Computed values

C15 Al$_{2}$Ca in No. 227 by r2SCAN → average volume per atom 21 Å³ per atom [measured: volume = 21.49 Å³/atom (diffraction)]
Br$_{6}$CdCs$_{2}$Pb in No. 123, 1 + 1 superlattice by PBEsol → formation energy -1.4 eV/atom
AlIn$_{2}$N$_{3}$ in No. 156 by PBEsol → density 6.003 g/cc, mean nearest-neighbour distance 2.017 Å, a-axis lattice constant 3.377 Å, lattice constant c 8.366 Å, avg. distance from Al to its 4 NNs 1.982 Å
CNNbZr in No. 99, 4 + 4 superlattice by PBEsol → density 7.592 g/cc, mean nearest-neighbour distance 2.213 Å, a-axis lattice constant 3.190 Å, lattice constant c 18.07 Å, avg. distance from Zr to its 6 NNs 2.274 Å, avg. distance from Nb to its 6 NNs 2.240 Å